First-principles data

Rb3YBr6 (R-3) / r2SCAN meta-GGA / volume 41 Å³/atom
cubic V3Si, under uniaxial strain of -3% in the [110] direction / r²SCAN+D3(BJ)-ATM / volume 13 Å³/atom [measured: unstrained V3Si (Pm-3n): volume 13.03 Å³/atom (diffraction)]